Relaxed structures from a DFT study of Br on O's site in GeO2 (P3121)

They can include metastable forms and reference structures, such as a clean host or a free molecule. Learned potentials proposed many of the starting structures, and made any amorphous part.

A periodic cell (BrGe24O47, charge +2, net moment 1 μB), relaxed in HSE06 with forces of up to 0.24 eV/Å left:
72
Lattice="-4.9875 -8.6387 0 -9.9751 0 0 0 0 -11.3487" pbc="T T T"
Ge -8.618 -6.337 -11.346
O -4.147 -4.655 -10.931
O -6.725 -0.271 -10.921
O -9.183 -4.801 -10.773
O -1.664 -0.423 -10.81
O -6.13 -2.804 -10.086
O -13.721 -7.255 -9.968
O -11.232 -3.031 -10.017
O -8.655 -7.39 -9.928
Ge -5.048 -4.043 -9.619
Ge -12.721 -8.612 -9.524
Ge -10.244 -4.341 -9.465
Ge -2.718 -0.142 -9.47
O -11.288 -5.636 -8.979
O -3.744 -1.47 -9.023
O -8.738 -1.309 -9.047
Br -6.712 -5.561 -8.857
O -11.758 -8.251 -8.116
O -9.298 -3.874 -8.072
O -4.272 -3.936 -8.084
O -6.793 -8.578 -7.974
Ge -11.201 -6.695 -7.602
Ge -8.626 -2.33 -7.645
Ge -3.654 -2.389 -7.535
O -7.013 -2.6 -7.064
O -9.561 -6.888 -7.048
O -2.054 -2.709 -6.95
O -4.587 -7.21 -6.791
Ge -6.223 -7.689 -6.639
O -12.069 -6.01 -6.259
O -9.523 -1.604 -6.316
O -7.075 -6.244 -6.167
O -4.523 -1.637 -6.245
Ge -8.772 -6.238 -5.659
Ge -11.072 -2.025 -5.695
Ge -6.163 -1.897 -5.71
Ge -3.659 -6.289 -5.594
O -1.661 -0.29 -5.281
O -9.257 -4.663 -5.156
O -4.343 -4.748 -5.199
O -6.789 -0.359 -5.203
O -8.831 -7.339 -4.307
O -6.257 -2.943 -4.321
O -13.711 -7.272 -4.165
O -11.178 -2.905 -4.226
Ge -12.694 -8.626 -3.768
Ge -7.714 -8.532 -3.772
Ge -5.25 -4.25 -3.791
Ge -10.194 -4.269 -3.725
O -3.583 -1.33 -3.405
O -11.196 -5.61 -3.283
O -8.738 -1.301 -3.296
O -6.277 -5.531 -3.208
O -6.658 -8.149 -2.471
O -4.19 -3.851 -2.469
O -11.655 -8.241 -2.424
O -9.177 -3.902 -2.376
Ge -3.532 -2.331 -1.962
Ge -11.066 -6.691 -1.917
Ge -6.068 -6.615 -1.865
Ge -8.56 -2.344 -1.912
O -9.421 -6.96 -1.395
O -4.435 -6.875 -1.368
O -1.912 -2.578 -1.407
O -6.898 -2.537 -1.449
O -4.402 -1.564 -0.654
O -11.885 -6.014 -0.539
O -9.39 -1.706 -0.522
O -6.942 -6.082 -0.435
Ge -6.054 -1.761 -0.149
Ge -13.518 -6.245 -0.018
Ge -11.029 -1.957 -0.023

A periodic cell (BrGe24O47, charge +1), relaxed in HSE06 with forces of up to 0.22 eV/Å left:
72
Lattice="-4.9875 -8.6387 0 -9.9751 0 0 0 0 -11.3487" pbc="T T T"
Ge -8.602 -6.323 -11.33
Ge -11.019 -1.941 -11.345
O -4.185 -4.684 -10.891
O -6.704 -0.315 -10.917
O -9.207 -4.785 -10.796
O -1.646 -0.399 -10.801
O -8.767 -7.455 -9.996
O -13.701 -7.289 -9.961
O -11.209 -3.011 -9.989
O -6.087 -2.823 -10.021
Ge -12.683 -8.627 -9.521
Ge -10.217 -4.329 -9.455
Ge -5.127 -4.177 -9.531
Ge -2.729 -0.094 -9.479
O -11.261 -5.624 -8.96
O -3.716 -1.447 -9.033
O -8.703 -1.313 -9.014
Br -6.682 -5.612 -8.813
O -11.708 -8.252 -8.121
O -9.287 -3.869 -8.053
O -4.18 -3.947 -8.094
O -6.824 -8.555 -7.961
Ge -11.153 -6.698 -7.601
Ge -3.604 -2.396 -7.574
Ge -8.585 -2.344 -7.62
O -6.969 -2.599 -7.051
O -9.512 -6.872 -7.04
O -2.005 -2.7 -6.963
O -4.571 -7.233 -6.772
Ge -6.244 -7.589 -6.683
O -9.467 -1.633 -6.275
O -4.472 -1.644 -6.266
O -12.031 -6.056 -6.242
O -7.066 -6.299 -5.896
Ge -11.049 -1.998 -5.7
Ge -6.101 -1.906 -5.709
Ge -13.606 -6.315 -5.592
Ge -8.788 -6.281 -5.584
O -1.663 -0.294 -5.304
O -4.282 -4.764 -5.184
O -6.745 -0.377 -5.188
O -9.27 -4.697 -5.109
O -8.945 -7.438 -4.283
O -6.19 -2.946 -4.316
O -13.675 -7.294 -4.158
O -11.162 -2.886 -4.228
Ge -7.725 -8.569 -3.815
Ge -5.204 -4.27 -3.785
Ge -7.67 -0.006 -3.756
Ge -10.208 -4.255 -3.697
O -3.559 -1.383 -3.41
O -8.694 -1.318 -3.27
O -11.228 -5.579 -3.246
O -6.25 -5.532 -3.216
O -6.661 -8.168 -2.525
O -11.634 -8.239 -2.412
O -9.174 -3.894 -2.358
O -4.154 -3.881 -2.45
Ge -11.076 -6.68 -1.891
Ge -6.082 -6.644 -1.892
Ge -8.534 -2.352 -1.876
Ge -3.509 -2.352 -1.949
O -9.432 -6.916 -1.389
O -4.457 -6.915 -1.36
O -6.88 -2.57 -1.402
O -1.887 -2.577 -1.384
O -4.385 -1.581 -0.654
O -6.965 -6.088 -0.509
O -11.925 -6.022 -0.527
O -9.377 -1.698 -0.501
Ge -6.013 -1.82 -0.092
Ge -13.562 -6.254 -0.005

A periodic cell (BrGe24O47, charge -1), relaxed in HSE06 with forces of up to 0.24 eV/Å left:
72
Lattice="-4.9875 -8.6387 0 -9.9751 0 0 0 0 -11.3487" pbc="T T T"
Ge -6.132 -1.8 -11.326
O -1.842 -0.442 -10.965
O -9.294 -4.704 -10.883
O -4.284 -4.643 -10.901
O -6.798 -0.267 -10.873
O -8.812 -7.387 -10.06
O -13.713 -7.2 -9.974
O -11.302 -3 -10.039
O -6.197 -2.779 -9.906
Ge -10.238 -4.254 -9.487
Ge -5.154 -4.112 -9.477
Ge -2.746 -0.018 -9.529
Ge -12.723 -8.52 -9.442
O -11.186 -5.594 -8.937
O -8.733 -1.194 -8.891
O -3.791 -1.248 -8.893
Br -6.703 -5.497 -8.72
O -6.569 -8.245 -8.356
O -4.034 -3.858 -8.17
O -9.225 -3.813 -8.161
O -11.673 -8.168 -8.105
Ge -11.029 -6.65 -7.56
Ge -8.511 -2.345 -7.583
Ge -3.498 -2.324 -7.546
O -6.841 -2.574 -7.153
O -1.843 -2.473 -7.083
O -9.401 -6.954 -7.049
O -4.411 -7.009 -7.047
Ge -5.883 -8.015 -6.724
O -11.901 -5.982 -6.211
O -4.417 -1.788 -6.165
O -9.202 -1.922 -6.06
O -6.858 -6.678 -5.95
Ge -13.551 -6.269 -5.734
Ge -6.071 -1.989 -5.708
Ge -0.983 -1.702 -5.719
Ge -8.528 -6.468 -5.607
O -9.002 -4.845 -5.195
O -4.216 -4.753 -5.167
O -6.656 -0.442 -5.165
O -2.189 -0.7 -4.882
O -11.05 -2.969 -4.453
O -6.273 -3.081 -4.361
O -13.667 -7.319 -4.333
O -9.012 -7.394 -4.197
Ge -10.073 -4.273 -3.934
Ge -12.641 -8.617 -3.815
Ge -5.248 -4.376 -3.823
Ge -3.038 -0.039 -3.57
O -6.271 -5.673 -3.293
O -11.181 -5.496 -3.342
O -8.708 -1.231 -3.25
O -4.123 -1.268 -3.009
O -9.112 -3.886 -2.51
O -11.695 -8.128 -2.443
O -4.316 -3.975 -2.4
O -6.893 -8.21 -2.325
Ge -11.111 -6.562 -1.978
Ge -6.188 -6.691 -1.885
Ge -8.585 -2.348 -1.925
Ge -3.731 -2.454 -1.812
O -9.505 -6.863 -1.395
O -2.043 -2.649 -1.449
O -4.556 -6.941 -1.343
O -6.952 -2.506 -1.343
O -12.027 -5.921 -0.633
O -9.511 -1.752 -0.572
O -7.027 -5.96 -0.549
O -4.447 -1.774 -0.379
Ge -1.187 -1.969 -0.089
Ge -8.654 -6.243 -0.012
Ge -3.661 -6.197 -0.043

A periodic cell (BrGe24O47, net moment 1 μB), relaxed in HSE06 with forces of up to 0.13 eV/Å left:
72
Lattice="-4.9875 -8.6387 0 -9.9751 0 0 0 0 -11.3487" pbc="T T T"
O -9.273 -4.762 -10.867
O -4.234 -4.642 -10.909
O -1.718 -0.377 -10.867
O -6.767 -0.264 -10.902
O -8.805 -7.432 -10.037
O -13.743 -7.242 -9.983
O -11.244 -2.98 -10.012
O -6.17 -2.783 -10.005
Ge -12.704 -8.537 -9.48
Ge -10.233 -4.289 -9.495
Ge -5.189 -4.141 -9.543
Ge -2.716 -0.027 -9.474
O -11.236 -5.596 -8.955
O -3.737 -1.364 -9.019
O -8.729 -1.212 -8.951
Br -6.758 -5.571 -8.89
O -6.75 -8.437 -8.052
O -11.686 -8.175 -8.112
O -4.211 -3.88 -8.137
O -9.282 -3.824 -8.115
Ge -11.042 -6.65 -7.585
Ge -3.599 -2.35 -7.597
Ge -8.605 -2.312 -7.609
O -9.39 -6.88 -7.1
O -4.354 -6.779 -7.088
O -6.977 -2.574 -7.077
O -1.997 -2.71 -7.029
Ge -5.892 -7.647 -6.71
O -11.82 -5.988 -6.171
O -9.491 -1.706 -6.223
O -4.473 -1.679 -6.246
O -6.889 -6.34 -6.004
Ge -8.578 -6.353 -5.65
Ge -13.474 -6.187 -5.69
Ge -11.103 -2.067 -5.677
Ge -6.102 -1.947 -5.707
O -1.818 -0.534 -5.155
O -6.736 -0.418 -5.182
O -9.126 -4.784 -5.133
O -4.127 -4.672 -5.115
O -8.87 -7.452 -4.318
O -13.692 -7.295 -4.342
O -11.174 -3.081 -4.284
O -6.23 -3.027 -4.348
Ge -12.716 -8.634 -3.817
Ge -10.138 -4.379 -3.775
Ge -5.204 -4.317 -3.796
Ge -2.807 -0.055 -3.775
O -11.205 -5.653 -3.288
O -6.243 -5.617 -3.297
O -3.775 -1.399 -3.301
O -8.761 -1.3 -3.311
O -6.746 -8.231 -2.47
O -11.753 -8.239 -2.421
O -9.169 -3.917 -2.407
O -4.276 -3.928 -2.37
Ge -11.131 -6.704 -1.904
Ge -6.143 -6.688 -1.929
Ge -3.628 -2.398 -1.884
Ge -8.597 -2.349 -1.926
O -9.494 -6.948 -1.396
O -4.512 -6.909 -1.379
O -1.979 -2.597 -1.39
O -6.948 -2.514 -1.407
O -11.99 -5.995 -0.569
O -7.027 -6.046 -0.583
O -9.452 -1.71 -0.552
O -4.457 -1.607 -0.578
Ge -6.106 -1.782 -0.069
Ge -8.647 -6.309 -0.015
Ge -3.651 -6.215 -0.032
Ge -1.119 -1.92 -0.035

A periodic cell (BrGe24O47, net moment 1 μB), relaxed in HSE06 with forces of up to 0.18 eV/Å left:
72
Lattice="-4.9875 -8.6387 0 -9.9751 0 0 0 0 -11.3487" pbc="T T T"
O -4.151 -4.617 -10.933
O -1.727 -0.416 -10.866
O -6.777 -0.261 -10.924
O -9.231 -4.786 -10.812
O -8.812 -7.457 -10.011
O -11.246 -3.012 -10.008
O -6.144 -2.776 -10.033
O -13.734 -7.224 -9.949
Ge -5.034 -4.025 -9.57
Ge -12.71 -8.562 -9.488
Ge -10.228 -4.306 -9.464
Ge -2.773 -0.113 -9.503
O -3.752 -1.471 -9.01
O -8.735 -1.243 -8.977
O -11.25 -5.603 -8.932
Br -6.732 -5.503 -8.919
O -11.681 -8.213 -8.121
O -4.161 -3.936 -8.072
O -9.261 -3.834 -8.093
O -6.795 -8.51 -8.039
Ge -11.087 -6.676 -7.57
Ge -8.599 -2.305 -7.598
Ge -3.559 -2.382 -7.522
Ge -6.171 -7.129 -7.178
O -6.954 -2.572 -7.093
O -4.453 -7.074 -6.951
O -9.432 -6.87 -7.05
O -1.938 -2.66 -6.983
O -11.935 -6.042 -6.183
O -9.427 -1.66 -6.199
O -4.458 -1.68 -6.209
O -6.97 -6.23 -5.909
Ge -11.052 -1.935 -5.652
Ge -6.107 -1.938 -5.705
Ge -13.562 -6.286 -5.631
Ge -8.687 -6.296 -5.578
O -4.253 -4.751 -5.166
O -6.738 -0.405 -5.179
O -1.721 -0.366 -5.202
O -9.239 -4.721 -5.117
O -8.887 -7.418 -4.261
O -6.255 -3.014 -4.342
O -13.71 -7.318 -4.234
O -11.199 -2.952 -4.247
Ge -5.242 -4.316 -3.791
Ge -7.719 -0.025 -3.79
Ge -2.742 0 -3.81
Ge -10.225 -4.299 -3.741
O -3.698 -1.37 -3.353
O -11.259 -5.615 -3.275
O -8.753 -1.33 -3.296
O -6.282 -5.588 -3.228
O -6.721 -8.227 -2.452
O -11.714 -8.257 -2.417
O -9.214 -3.923 -2.372
O -4.242 -3.905 -2.422
Ge -11.115 -6.705 -1.92
Ge -6.129 -6.69 -1.891
Ge -8.593 -2.37 -1.907
Ge -3.591 -2.371 -1.937
O -9.475 -6.951 -1.409
O -4.489 -6.906 -1.353
O -1.961 -2.627 -1.396
O -6.935 -2.545 -1.417
O -4.439 -1.593 -0.617
O -7.01 -6.088 -0.516
O -11.936 -6.025 -0.544
O -9.433 -1.717 -0.528
Ge -6.091 -1.765 -0.109
Ge -8.655 -6.337 -0.008
Ge -3.602 -6.222 -0.021
Ge -11.081 -1.955 -0.035

A periodic cell (BrGe24O47, charge +3), relaxed in DD-RSH-CAM with forces of up to 0.16 eV/Å left:
72
Lattice="-4.9875 -8.6387 0 -9.9751 0 0 0 0 -11.3487" pbc="T T T"
Ge -8.538 -6.459 -11.274
O -3.839 -4.417 -10.974
O -6.834 -0.208 -10.956
O -1.613 -0.572 -10.818
O -9.112 -4.964 -10.693
Ge -4.474 -3.102 -10.152
O -6.148 -2.753 -10.163
O -11.124 -3.133 -10.097
O -13.726 -7.1 -10.02
O -8.612 -7.584 -9.934
Ge -12.82 -8.49 -9.571
Ge -10.159 -4.409 -9.465
Ge -2.618 -0.234 -9.504
O -3.59 -1.771 -9.141
O -8.819 -1.186 -9.109
O -11.257 -5.581 -8.895
O -4.481 -3.818 -8.393
O -11.846 -8.185 -8.197
O -9.242 -3.796 -8.143
O -1.904 -0.147 -7.947
Br -5.852 -4.887 -7.844
Ge -8.735 -2.217 -7.732
Ge -11.301 -6.686 -7.585
Ge -3.742 -2.478 -7.465
O -7.188 -2.321 -7.035
O -9.745 -6.997 -6.946
O -2.245 -2.888 -6.817
Ge -6.298 -7.905 -6.601
O -4.677 -7.448 -6.556
O -9.793 -1.593 -6.492
O -4.67 -1.628 -6.364
O -7.195 -6.462 -6.341
O -12.279 -6.018 -6.349
Ge -8.808 -6.366 -5.683
Ge -11.169 -2.146 -5.676
Ge -6.275 -1.809 -5.694
Ge -3.758 -6.358 -5.54
O -9.248 -4.795 -5.188
O -4.422 -4.816 -5.173
O -1.796 -0.456 -5.25
O -6.74 -0.282 -5.095
O -6.269 -2.943 -4.405
O -8.762 -7.38 -4.291
O -11.12 -3.026 -4.24
O -13.616 -7.187 -4.051
Ge -10.135 -4.381 -3.765
Ge -5.311 -4.239 -3.812
Ge -12.658 -8.555 -3.69
Ge -7.692 -8.549 -3.698
O -8.722 -1.237 -3.352
O -11.059 -5.706 -3.23
O -6.307 -5.478 -3.168
O -3.621 -1.241 -3.178
O -6.518 -8.109 -2.559
O -9.107 -3.896 -2.492
O -4.252 -3.798 -2.524
O -11.653 -8.243 -2.332
Ge -8.571 -2.341 -2.054
Ge -6.04 -6.582 -1.871
Ge -3.545 -2.392 -1.903
Ge -11.007 -6.725 -1.835
O -6.914 -2.427 -1.573
O -4.415 -6.644 -1.354
O -1.946 -2.603 -1.372
O -9.417 -7.068 -1.27
O -9.365 -1.793 -0.63
O -11.843 -5.993 -0.532
O -6.928 -6.234 -0.448
O -4.469 -1.912 -0.416
Ge -6.283 -1.699 -0.187
Ge -10.945 -2.058 -0.063
Ge -13.476 -6.068 -0.025

A periodic cell (BrGe24O47, charge +2, net moment 1 μB), relaxed in DD-RSH-CAM with forces of up to 0.13 eV/Å left:
72
Lattice="-4.9875 -8.6387 0 -9.9751 0 0 0 0 -11.3487" pbc="T T T"
Ge -8.613 -6.368 -11.332
O -4.137 -4.706 -10.916
O -6.719 -0.304 -10.903
O -1.668 -0.483 -10.773
O -9.169 -4.866 -10.726
O -11.198 -3.076 -10.062
O -6.059 -2.804 -10.138
O -13.684 -7.281 -10.012
O -8.598 -7.412 -9.943
Ge -4.991 -4.01 -9.651
Ge -12.699 -8.605 -9.532
Ge -10.224 -4.347 -9.467
Ge -2.695 -0.143 -9.456
O -3.71 -1.445 -8.989
O -8.686 -1.286 -9.029
O -11.253 -5.605 -8.934
Br -6.676 -5.502 -8.83
O -11.759 -8.199 -8.152
O -4.266 -3.882 -8.12
O -9.296 -3.821 -8.11
O -6.781 -8.536 -7.991
Ge -8.636 -2.306 -7.653
Ge -11.216 -6.677 -7.595
Ge -3.67 -2.367 -7.53
O -9.617 -6.869 -7
O -7.064 -2.574 -7.029
O -2.102 -2.659 -6.915
O -4.639 -7.222 -6.724
Ge -6.251 -7.713 -6.611
O -9.572 -1.617 -6.361
O -12.131 -6.038 -6.291
O -4.58 -1.665 -6.273
O -7.126 -6.309 -6.158
Ge -11.082 -2.025 -5.699
Ge -6.185 -1.913 -5.702
Ge -8.785 -6.266 -5.643
Ge -3.679 -6.316 -5.586
O -1.668 -0.309 -5.276
O -4.355 -4.802 -5.167
O -6.793 -0.405 -5.164
O -9.254 -4.715 -5.12
O -6.227 -2.974 -4.353
O -8.813 -7.376 -4.323
O -11.121 -2.915 -4.259
O -13.658 -7.283 -4.172
Ge -12.67 -8.621 -3.753
Ge -7.702 -8.538 -3.778
Ge -5.241 -4.257 -3.793
Ge -10.172 -4.265 -3.727
O -3.523 -1.333 -3.403
O -8.704 -1.264 -3.257
O -11.151 -5.58 -3.243
O -6.248 -5.504 -3.173
O -6.654 -8.102 -2.52
O -4.196 -3.805 -2.505
O -11.638 -8.196 -2.447
O -9.174 -3.849 -2.407
Ge -3.537 -2.32 -1.98
Ge -11.062 -6.673 -1.914
Ge -6.083 -6.605 -1.869
Ge -8.575 -2.321 -1.909
O -9.457 -6.943 -1.351
O -4.476 -6.853 -1.352
O -1.953 -2.554 -1.383
O -6.941 -2.498 -1.425
O -4.437 -1.573 -0.712
O -11.923 -6.039 -0.572
O -6.976 -6.122 -0.469
O -9.436 -1.732 -0.547
Ge -6.052 -1.753 -0.17
Ge -13.526 -6.269 -0.037
Ge -11.045 -1.979 -0.026

A periodic cell (BrGe24O47, charge +1), relaxed in DD-RSH-CAM with forces of up to 0.13 eV/Å left:
72
Lattice="-4.9875 -8.6387 0 -9.9751 0 0 0 0 -11.3487" pbc="T T T"
Ge -8.598 -6.344 -11.32
Ge -11.033 -1.96 -11.344
O -4.174 -4.732 -10.872
O -6.691 -0.35 -10.896
O -9.203 -4.842 -10.76
O -1.648 -0.457 -10.753
O -6.009 -2.827 -10.063
O -8.705 -7.468 -10.008
O -13.664 -7.32 -10.009
O -11.175 -3.053 -10.032
Ge -5.1 -4.176 -9.551
Ge -12.66 -8.625 -9.531
Ge -10.199 -4.335 -9.458
Ge -2.71 -0.1 -9.46
O -3.696 -1.416 -8.998
O -8.651 -1.293 -9.002
O -11.223 -5.595 -8.918
Br -6.66 -5.589 -8.807
O -11.71 -8.203 -8.159
O -4.174 -3.904 -8.134
O -9.286 -3.817 -8.093
O -6.826 -8.51 -7.968
Ge -11.169 -6.683 -7.598
Ge -3.631 -2.383 -7.578
Ge -8.6 -2.32 -7.631
O -9.569 -6.857 -6.991
O -7.027 -2.568 -7.01
O -2.058 -2.651 -6.943
O -4.621 -7.256 -6.697
Ge -6.264 -7.636 -6.636
O -12.092 -6.084 -6.279
O -4.527 -1.684 -6.294
O -9.528 -1.643 -6.328
O -7.113 -6.354 -5.912
Ge -11.07 -2.002 -5.712
Ge -6.122 -1.922 -5.701
Ge -13.625 -6.342 -5.584
Ge -8.803 -6.299 -5.573
O -1.671 -0.311 -5.302
O -4.295 -4.818 -5.156
O -9.272 -4.744 -5.072
O -6.739 -0.421 -5.144
O -8.911 -7.462 -4.296
O -6.161 -2.976 -4.345
O -11.113 -2.895 -4.266
O -13.612 -7.298 -4.161
Ge -7.708 -8.572 -3.817
Ge -5.192 -4.274 -3.79
Ge -12.624 -8.634 -3.739
Ge -10.191 -4.244 -3.699
O -3.489 -1.384 -3.409
O -11.184 -5.543 -3.203
O -6.213 -5.509 -3.185
O -8.649 -1.276 -3.226
O -6.647 -8.118 -2.575
O -4.158 -3.833 -2.488
O -11.604 -8.19 -2.437
O -9.18 -3.832 -2.388
Ge -3.514 -2.339 -1.967
Ge -11.068 -6.657 -1.886
Ge -6.084 -6.632 -1.895
Ge -8.546 -2.326 -1.868
O -6.923 -2.54 -1.369
O -1.929 -2.546 -1.359
O -9.462 -6.897 -1.347
O -4.489 -6.892 -1.343
O -4.425 -1.583 -0.721
O -11.96 -6.048 -0.557
O -6.997 -6.127 -0.54
O -9.423 -1.718 -0.524
Ge -6.01 -1.82 -0.105
Ge -13.566 -6.273 -0.016

A periodic cell (BrGe24O47, net moment 1 μB), relaxed in DD-RSH-CAM with forces of up to 0.27 eV/Å left:
72
Lattice="-4.9875 -8.6387 0 -9.9751 0 0 0 0 -11.3487" pbc="T T T"
Ge -8.704 -6.327 -11.332
O -4.263 -4.684 -10.892
O -6.812 -0.216 -10.918
O -9.424 -4.847 -10.826
O -1.714 -0.424 -10.817
O -11.345 -3.035 -10.061
O -8.71 -7.41 -9.992
O -5.911 -2.551 -10.031
O -13.703 -7.216 -9.931
Ge -5.124 -3.989 -9.595
Ge -12.679 -8.523 -9.466
Ge -10.337 -4.286 -9.479
Ge -7.639 -8.636 -9.432
Br -7.008 -5.098 -9.073
O -8.661 -1.208 -8.965
O -3.617 -1.309 -8.906
O -11.289 -5.558 -8.847
O -4.201 -3.845 -8.166
O -9.392 -3.723 -8.16
O -6.652 -8.259 -8.084
O -11.654 -8.148 -8.141
Ge -8.646 -2.277 -7.618
Ge -11.074 -6.649 -7.533
Ge -3.592 -2.351 -7.546
Ge -5.846 -6.852 -7.415
O -9.429 -6.819 -7.079
O -7.046 -2.563 -7.065
O -2.026 -2.651 -6.94
O -4.341 -7.375 -6.655
O -4.549 -1.738 -6.265
O -9.489 -1.726 -6.234
O -6.873 -6.297 -6.09
O -11.909 -6.097 -6.138
Ge -8.528 -6.349 -5.686
Ge -6.149 -2.001 -5.71
Ge -11.067 -2.015 -5.645
Ge -13.482 -6.405 -5.517
O -4.221 -4.888 -5.128
O -9.103 -4.834 -5.108
O -6.754 -0.517 -5.096
O -1.679 -0.498 -5.12
O -8.761 -7.449 -4.38
O -6.21 -3.116 -4.406
O -11.097 -3.103 -4.318
O -13.509 -7.298 -4.051
Ge -10.111 -4.403 -3.787
Ge -5.215 -4.383 -3.818
Ge -2.714 -0.037 -3.836
Ge -7.657 -0.09 -3.699
O -3.675 -1.385 -3.406
O -11.13 -5.676 -3.253
O -6.227 -5.632 -3.232
O -8.71 -1.345 -3.208
O -6.79 -8.206 -2.454
O -4.284 -3.867 -2.461
O -11.646 -8.305 -2.365
O -9.166 -3.94 -2.421
Ge -3.648 -2.347 -1.994
Ge -11.145 -6.727 -1.894
Ge -6.2 -6.699 -1.888
Ge -8.63 -2.414 -1.863
O -2.064 -2.564 -1.384
O -9.571 -6.991 -1.295
O -4.627 -6.94 -1.253
O -7.017 -2.537 -1.29
O -4.515 -1.509 -0.77
O -12.086 -6.03 -0.633
O -7.131 -6.047 -0.604
O -9.54 -1.815 -0.541
Ge -6.092 -1.665 -0.137
Ge -3.685 -6.245 -0.006
Ge -1.196 -1.954 -0.038

A periodic cell (BrGe24O47, charge -1), relaxed in DD-RSH-CAM with forces of up to 0.16 eV/Å left:
72
Lattice="-4.9875 -8.6387 0 -9.9751 0 0 0 0 -11.3487" pbc="T T T"
Ge -6.147 -1.818 -11.317
O -9.298 -4.752 -10.85
O -4.286 -4.67 -10.877
O -1.842 -0.494 -10.938
O -6.798 -0.309 -10.849
O -8.758 -7.405 -10.084
O -11.258 -3.024 -10.069
O -13.659 -7.2 -10.011
O -6.161 -2.792 -9.918
Ge -12.703 -8.505 -9.453
Ge -10.21 -4.245 -9.484
Ge -5.139 -4.106 -9.483
Ge -2.721 -0.02 -9.531
O -11.138 -5.547 -8.885
O -3.741 -1.233 -8.879
O -8.692 -1.149 -8.866
Br -6.683 -5.474 -8.708
O -6.576 -8.209 -8.368
O -4.039 -3.812 -8.2
O -9.193 -3.745 -8.214
O -11.671 -8.108 -8.146
Ge -11.044 -6.627 -7.554
Ge -8.508 -2.308 -7.591
Ge -3.5 -2.311 -7.555
O -6.867 -2.531 -7.135
O -1.877 -2.455 -7.063
O -4.468 -7.04 -6.99
O -9.455 -6.933 -7.001
Ge -5.925 -8.031 -6.74
O -11.963 -6.016 -6.242
O -4.437 -1.802 -6.204
O -9.241 -1.909 -6.108
O -6.915 -6.757 -5.962
Ge -13.573 -6.308 -5.722
Ge -6.062 -1.998 -5.717
Ge -0.994 -1.701 -5.732
Ge -8.553 -6.493 -5.594
O -8.988 -4.89 -5.154
O -4.228 -4.822 -5.134
O -6.645 -0.489 -5.134
O -2.154 -0.773 -4.798
O -10.991 -2.995 -4.513
O -13.624 -7.362 -4.354
O -6.222 -3.102 -4.404
O -8.979 -7.43 -4.207
Ge -10.048 -4.27 -3.939
Ge -12.609 -8.628 -3.813
Ge -5.237 -4.378 -3.823
Ge -3.013 -0.044 -3.563
O -6.241 -5.653 -3.269
O -11.123 -5.48 -3.322
O -8.647 -1.222 -3.223
O -4.093 -1.232 -2.971
O -11.683 -8.085 -2.479
O -9.106 -3.845 -2.542
O -4.33 -3.924 -2.429
O -6.913 -8.155 -2.334
Ge -11.115 -6.546 -1.984
Ge -6.208 -6.664 -1.881
Ge -8.592 -2.34 -1.926
Ge -3.749 -2.436 -1.813
O -9.55 -6.842 -1.357
O -2.092 -2.635 -1.417
O -4.608 -6.9 -1.31
O -7 -2.495 -1.298
O -12.076 -5.932 -0.687
O -7.073 -5.965 -0.575
O -9.561 -1.78 -0.62
O -4.494 -1.801 -0.403
Ge -3.671 -6.192 -0.052
Ge -1.201 -1.992 -0.094
Ge -8.664 -6.259 -0.009

A periodic cell (BrGe24O47, net moment 1 μB), relaxed in DD-RSH-CAM with forces of up to 0.22 eV/Å left:
72
Lattice="-4.9875 -8.6387 0 -9.9751 0 0 0 0 -11.3487" pbc="T T T"
O -4.237 -4.692 -10.892
O -6.77 -0.293 -10.866
O -9.274 -4.814 -10.838
O -1.713 -0.434 -10.838
O -11.21 -3.018 -10.054
O -8.732 -7.435 -10.045
O -13.709 -7.258 -10.013
O -6.101 -2.778 -10.033
Ge -5.164 -4.132 -9.561
Ge -12.695 -8.53 -9.475
Ge -10.214 -4.293 -9.499
Ge -2.684 -0.025 -9.476
O -3.685 -1.322 -8.967
O -11.191 -5.571 -8.918
Br -6.751 -5.52 -8.867
O -8.689 -1.186 -8.918
O -9.27 -3.776 -8.162
O -4.199 -3.85 -8.178
O -6.693 -8.358 -8.106
O -11.699 -8.123 -8.134
Ge -11.056 -6.635 -7.578
Ge -3.613 -2.352 -7.597
Ge -8.62 -2.296 -7.606
O -9.438 -6.873 -7.062
O -4.402 -6.741 -7.06
O -2.035 -2.663 -7.006
O -7.029 -2.556 -7.034
Ge -5.895 -7.636 -6.732
O -9.533 -1.732 -6.255
O -4.52 -1.722 -6.28
O -11.869 -6.003 -6.198
O -6.926 -6.405 -6.012
Ge -13.492 -6.202 -5.688
Ge -11.115 -2.067 -5.677
Ge -6.114 -1.972 -5.702
Ge -8.591 -6.387 -5.644
O -9.115 -4.845 -5.102
O -4.115 -4.719 -5.068
O -1.847 -0.589 -5.119
O -6.721 -0.47 -5.143
O -13.643 -7.323 -4.377
O -6.188 -3.059 -4.375
O -8.855 -7.483 -4.335
O -11.131 -3.107 -4.33
Ge -12.689 -8.631 -3.818
Ge -10.113 -4.373 -3.786
Ge -5.19 -4.324 -3.789
Ge -2.803 -0.059 -3.774
O -11.153 -5.622 -3.252
O -6.2 -5.61 -3.276
O -3.75 -1.377 -3.265
O -8.719 -1.267 -3.282
O -11.744 -8.19 -2.452
O -6.757 -8.195 -2.5
O -9.159 -3.86 -2.453
O -4.294 -3.882 -2.385
Ge -11.132 -6.686 -1.905
Ge -6.155 -6.686 -1.939
Ge -3.646 -2.382 -1.88
Ge -8.6 -2.326 -1.93
O -2.028 -2.581 -1.362
O -6.986 -2.473 -1.371
O -9.539 -6.943 -1.342
O -4.56 -6.903 -1.349
O -7.069 -6.073 -0.627
O -12.037 -6.02 -0.608
O -9.501 -1.734 -0.594
O -4.494 -1.611 -0.605
Ge -6.11 -1.773 -0.068
Ge -8.648 -6.325 -0.012
Ge -3.663 -6.236 -0.042
Ge -1.131 -1.946 -0.041
